{"formula": "InTaAs2Cl2", "sg": "Pm", "case": "-0.8% biaxial strain in the (001) plane", "xc": "PBE+D3(BJ)", "cell parameter a [Å]": 5.948, "lattice parameter b [Å]": 3.588, "c-axis length [Å]": 7.124, "D_calc [g/cm3]": 5.652, "avg. NN distance rNN [Å]": 2.548, "shortest As–neighbor distance in the first coordination shell [Å]": 2.465}
{"formula": "CoZn2Ta2O8", "sg": "C2/c", "xc": "PBE+U", "cell parameter a [Å]": 19.30, "lattice parameter b [Å]": 5.937, "c-axis length [Å]": 5.283, "cell angle beta (conventional cell) [deg]": 90.10}
{"formula": "Nb2WMo", "sg": "#10", "case": "-3.6% (100) biaxial strain", "xc": "DFT (LDA)", "cell parameter a [Å]": 2.888, "lattice parameter b [Å]": 4.319, "c-axis length [Å]": 5.076, "D_calc [g/cm3]": 12.40, "avg. NN distance rNN [Å]": 2.665, "shortest W–neighbor distance in the first coordination shell [Å]": 2.672}
{"formula": "Zr2TaTiSi4", "sg": "Pm", "case": "+3% uniaxial strain along [100]", "xc": "DFT-PBEsol", "cell parameter a [Å]": 5.293, "lattice parameter b [Å]": 3.695, "c-axis length [Å]": 6.644, "D_calc [g/cm3]": 6.692, "avg. NN distance rNN [Å]": 2.535, "shortest Zr–neighbor distance in the first coordination shell [Å]": 2.690}
{"formula": "In2GaAlP2As2", "sg": "#6", "case": "+1.2% (010) biaxial strain", "xc": "DFT-PBE", "cell parameter a [Å]": 6.857, "lattice parameter b [Å]": 4.081, "c-axis length [Å]": 7.238, "D_calc [g/cm3]": 4.413, "avg. NN distance rNN [Å]": 2.481, "shortest As–neighbor distance in the first coordination shell [Å]": 2.490}
{"formula": "SnSi7C8", "sg": "#6", "xc": "DFT-r2SCAN", "cell parameter a [Å]": 5.443, "lattice parameter b [Å]": 3.135, "c-axis length [Å]": 10.30, "D_calc [g/cm3]": 3.887, "avg. NN distance rNN [Å]": 1.893, "cell angle beta (conventional cell) [deg]": 90.01}
{"formula": "Mn2OSe", "sg": "P-4m2", "xc": "DFT-PBEsol", "cell parameter a [Å]": 3.650, "c-axis length [Å]": 4.715, "D_calc [g/cm3]": 5.417, "avg. NN distance rNN [Å]": 2.081, "shortest Se–neighbor distance in the first coordination shell [Å]": 2.474, "maximum first-shell bond length around selenium [Å]": 2.474}
{"formula": "NbMoS3Se", "sg": "#156", "case": "+1.2% (0001) biaxial strain", "xc": "PBE+D3(BJ)", "cell parameter a [Å]": 3.290, "c-axis length [Å]": 12.12, "D_calc [g/cm3]": 5.323, "avg. NN distance rNN [Å]": 2.462, "shortest Nb–neighbor distance in the first coordination shell [Å]": 2.447, "maximum first-shell bond length around niobium [Å]": 2.585}
{"formula": "Sr3V2O8", "sg": "R-3m", "observed": "a = 5.621, c = 20.1 Å (diffraction)", "xc": "PBE+U", "cell parameter a [Å]": 5.723, "c-axis length [Å]": 20.25}
{"formula": "GeSi2N4", "sg": "P21/m", "case": "+3% biaxial strain in the (001) plane", "xc": "DFT-PBEsol", "cell parameter a [Å]": 7.974, "lattice parameter b [Å]": 3.054, "c-axis length [Å]": 7.698, "D_calc [g/cm3]": 3.818, "avg. NN distance rNN [Å]": 1.760, "shortest Ge–neighbor distance in the first coordination shell [Å]": 1.834}
{"formula": "CoAl2", "sg": "#164", "xc": "DFT-PBEsol", "cell parameter a [Å]": 2.753, "c-axis length [Å]": 6.066, "D_calc [g/cm3]": 4.708, "avg. NN distance rNN [Å]": 2.428}
{"formula": "GaAlBi2", "sg": "#115", "case": "under uniaxial strain of -1% in the [001] direction", "xc": "DFT-PBE", "cell parameter a [Å]": 4.581, "c-axis length [Å]": 6.357, "D_calc [g/cm3]": 6.405, "avg. NN distance rNN [Å]": 2.787, "shortest Bi–neighbor distance in the first coordination shell [Å]": 2.786, "maximum first-shell bond length around bismuth [Å]": 2.790}
{"formula": "CoAg", "sg": "#194", "case": "ferromagnetic configuration", "xc": "DFT-PBE", "cell parameter a [Å]": 2.719, "c-axis length [Å]": 9.131, "D_calc [g/cm3]": 9.474, "avg. NN distance rNN [Å]": 2.719}
{"formula": "Sc2PbSnO6", "sg": "#25", "xc": "DFT-PBEsol", "cell parameter a [Å]": 3.521, "lattice parameter b [Å]": 7.515, "c-axis length [Å]": 5.953, "D_calc [g/cm3]": 5.395, "avg. NN distance rNN [Å]": 2.063}
{"formula": "GeSi3", "sg": "#12", "case": "under uniaxial strain of -0.75% in the [100] direction", "xc": "DFT-PBE", "cell parameter a [Å]": 12.90, "lattice parameter b [Å]": 3.924, "c-axis length [Å]": 6.793, "D_calc [g/cm3]": 3.077, "avg. NN distance rNN [Å]": 2.380, "shortest Ge–neighbor distance in the first coordination shell [Å]": 2.408}
{"formula": "SnSi4C3Ge2", "sg": "#160", "xc": "DFT-PBEsol", "cell parameter a [Å]": 3.460, "c-axis length [Å]": 44.04, "D_calc [g/cm3]": 4.500, "avg. NN distance rNN [Å]": 2.009, "shortest Sn–neighbor distance in the first coordination shell [Å]": 2.146, "maximum first-shell bond length around tin [Å]": 2.146}
{"formula": "LiInO2", "sg": "P4/nmm", "case": "+1.5% biaxial strain in the (001) plane", "xc": "PBE+D3(BJ)", "cell parameter a [Å]": 3.374, "c-axis length [Å]": 8.285, "D_calc [g/cm3]": 5.415, "avg. NN distance rNN [Å]": 1.986, "shortest In–neighbor distance in the first coordination shell [Å]": 1.973, "maximum first-shell bond length around indium [Å]": 2.415}
{"formula": "RhCuAl4", "sg": "#97", "case": "under uniaxial strain of +3.6% in the [001] direction", "xc": "DFT-PBEsol", "cell parameter a [Å]": 5.934, "c-axis length [Å]": 5.184, "D_calc [g/cm3]": 4.992, "avg. NN distance rNN [Å]": 2.559, "shortest Al–neighbor distance in the first coordination shell [Å]": 2.559, "maximum first-shell bond length around aluminum [Å]": 3.273}
{"formula": "L10 CuNi", "sg": "P4/mmm", "xc": "DFT-PBEsol", "cell parameter a [Å]": 2.466, "c-axis length [Å]": 3.551, "D_calc [g/cm3]": 9.402, "avg. NN distance rNN [Å]": 2.466, "shortest Cu–neighbor distance in the first coordination shell [Å]": 2.466, "maximum first-shell bond length around copper [Å]": 2.488}
{"formula": "Mg5ZnO6", "sg": "#12", "case": "+2.4% (001) biaxial strain", "xc": "DFT-PBEsol", "cell parameter a [Å]": 15.87, "lattice parameter b [Å]": 3.058, "c-axis length [Å]": 5.125, "D_calc [g/cm3]": 4.035, "avg. NN distance rNN [Å]": 2.076, "shortest Mg–neighbor distance in the first coordination shell [Å]": 2.072}
{"formula": "Si3Ge2Sn", "sg": "#156", "case": "+1.2% (0001) biaxial strain", "xc": "DFT-PBEsol", "cell parameter a [Å]": 4.080, "c-axis length [Å]": 9.848, "D_calc [g/cm3]": 4.073, "avg. NN distance rNN [Å]": 2.436, "shortest Si–neighbor distance in the first coordination shell [Å]": 2.399, "maximum first-shell bond length around silicon [Å]": 2.599}
{"formula": "NiFe", "sg": "#12", "case": "under uniaxial strain of -3% in the [010] direction", "observed": "unstrained NiFe (tetrataenite, P4/mmm): density 8.28 g/cm³", "xc": "DFT-PBE", "cell parameter a [Å]": 9.410, "lattice parameter b [Å]": 2.433, "c-axis length [Å]": 4.433, "D_calc [g/cm3]": 8.497, "avg. NN distance rNN [Å]": 2.433, "shortest Fe–neighbor distance in the first coordination shell [Å]": 2.433}
{"formula": "1T-HfSe2", "case": "+1.5% (0001) biaxial strain", "observed": "unstrained HfSe2 (P-3m1): density 7.46 g/cm³; unstrained HfSe2 (octahedral coordination, P-3m1): a = 3.748, c = 6.159 Å", "xc": "PBE+D3(BJ)", "cell parameter a [Å]": 3.769, "c-axis length [Å]": 6.044, "D_calc [g/cm3]": 7.513, "avg. NN distance rNN [Å]": 2.678, "shortest Hf–neighbor distance in the first coordination shell [Å]": 2.678, "maximum first-shell bond length around hafnium [Å]": 2.678}
{"formula": "MgTa2O6", "sg": "#136", "case": "under uniaxial strain of -0.8% in the [001] direction", "observed": "unstrained MgTa2O6 (trirutile, P42/mnm): a = 4.713, c = 9.187 Å", "xc": "DFT-PBEsol", "cell parameter a [Å]": 4.739, "c-axis length [Å]": 9.108, "D_calc [g/cm3]": 7.828, "avg. NN distance rNN [Å]": 1.987, "shortest Mg–neighbor distance in the first coordination shell [Å]": 2.077, "maximum first-shell bond length around magnesium [Å]": 2.094}
{"formula": "Mo10RuFe4", "sg": "#38", "xc": "DFT-PBE", "cell parameter a [Å]": 4.902, "lattice parameter b [Å]": 13.25, "c-axis length [Å]": 13.25}
{"formula": "IrPtSi2", "sg": "#11", "case": "-1.5% (100) biaxial strain", "xc": "DFT-PBEsol", "cell parameter a [Å]": 5.475, "lattice parameter b [Å]": 3.497, "c-axis length [Å]": 5.944, "D_calc [g/cm3]": 12.94, "avg. NN distance rNN [Å]": 2.395, "shortest Ir–neighbor distance in the first coordination shell [Å]": 2.380}
{"formula": "Mg2CdPAs", "sg": "#156", "case": "+2.4% (0001) biaxial strain", "xc": "DFT-PBE", "cell parameter a [Å]": 4.347, "c-axis length [Å]": 6.693, "D_calc [g/cm3]": 4.046, "avg. NN distance rNN [Å]": 2.715, "shortest Cd–neighbor distance in the first coordination shell [Å]": 2.674, "maximum first-shell bond length around cadmium [Å]": 2.717}
{"formula": "HfZrGe2O8", "sg": "#12", "case": "under uniaxial strain of +1% in the [010] direction", "xc": "DFT-PBE", "cell parameter a [Å]": 9.379, "lattice parameter b [Å]": 6.225, "c-axis length [Å]": 4.690, "D_calc [g/cm3]": 6.587, "avg. NN distance rNN [Å]": 1.962, "shortest Hf–neighbor distance in the first coordination shell [Å]": 2.060}
{"formula": "In3GaAsSb3", "sg": "#38", "xc": "DFT-r2SCAN", "cell parameter a [Å]": 4.478, "lattice parameter b [Å]": 8.973, "c-axis length [Å]": 12.70, "D_calc [g/cm3]": 5.561, "avg. NN distance rNN [Å]": 2.660}
{"formula": "MgZnO2", "sg": "#160", "case": "external pressure of 6 GPa", "xc": "DFT-PBE", "cell parameter a [Å]": 3.223, "c-axis length [Å]": 15.66, "D_calc [g/cm3]": 4.302, "avg. NN distance rNN [Å]": 1.961, "shortest Zn–neighbor distance in the first coordination shell [Å]": 1.974, "maximum first-shell bond length around zinc [Å]": 1.983}
{"formula": "GaAl5N6", "sg": "#155", "xc": "DFT-PBE", "cell parameter a [Å]": 5.743, "c-axis length [Å]": 12.87, "D_calc [g/cm3]": 3.911, "avg. NN distance rNN [Å]": 1.910}
{"formula": "Li2IrOsO6", "sg": "R-3", "xc": "DFT-PBE", "cell parameter a [Å]": 5.126, "c-axis length [Å]": 13.25, "D_calc [g/cm3]": 8.130, "avg. NN distance rNN [Å]": 1.922, "shortest Os–neighbor distance in the first coordination shell [Å]": 1.936, "maximum first-shell bond length around osmium [Å]": 1.936}